Simulation summary

GFN1-xTB (tight binding) gives 3R-WS2 (R3m) (+1.6% uniaxial strain along [11-20], other dimensions held) a calculated minimum direct band gap of 2.028 eV. Measurements on unstrained WS2 (3R, R3m) find a smallest direct gap of 2.06 eV (77 K, A exciton transition energy, exciton binding not added).

r2SCAN+rVV10 gives Pb7S5Te2 (C2/m) (remark: doubtful: it includes the strain energy of another functional's geometry) a formation energy from the elements of -0.63 eV per atom.

DFT-PBEsol predicts that TlKMnF4 (I4mm, No. 107) has a formation energy from the elements of -2.21 eV per atom.

DFT-PBEsol gives HfNbTi2O8 (Cm, No. 8) (-1.6% biaxial strain in the (100) plane) (remark: doubtful) a D(E) averaged from about 0.4 eV below to about 0.4 eV above EF of 0.315 states/eV per atom.

DFT-PBE predicts that In3AlO6 (R3) (remark: doubtful) has a harmonic mean of the directional hole effective masses of 2.962 m_0.

DFT-PBEsol gives TaAlCo4 (F-43m) a volume per atom of 11.7 A^3/atom.

DFT-PBEsol predicts that HgTiO3 (R-3c, No. 167) (+2% uniaxial strain along [1-100]) has an a of 5.447 Å, a cell length c of 13.54 Å, a ρ_calc of 8.609 g/cc, an avg. NN distance rNN of 2.025 Å, a minimum distance from O to its nearest neighbors of 1.966 Å and a maximum distance from O to its first-shell neighbors of 1.991 Å. Experiment gives unstrained HgTiO3 (R-3c) a = 5.378, c = 13.604 Å (X-ray diffraction).

r2SCAN+rVV10 gives H2TeO4 (P212121, No. 19) (on the lattice of H2SeO4) a harmonic mean of the directional hole effective masses of 6.003 m_0.

BLYP predicts that Ga6SbBi5 (Cm, No. 8) (-4.5% uniaxial strain along [010], other dimensions held) has a D(E) averaged from about 0.4 eV below to about 0.4 eV above EF of 0.148 states/eV per atom and a uniaxial stress (tension positive) of -2.819 GPa.

DFT-PBEsol gives KLiSe2 (P63/mmc) a min. optical phonon freq. at Γ (imag. as negative) of -49.08 1/cm.

PET-MAD-S 1.6 (machine-learned potential) gives MoNbRu2 (P4/mmm, No. 123) (remark: without LO-TO splitting) a highest-frequency Γ mode without LO–TO splitting of 233 1/cm.

DFT-PBE gives Na2Hf3Cl8 (R-3m, No. 166) (on the lattice of Na2Ti3Cl8) a calculated energy gap of 0.00 eV.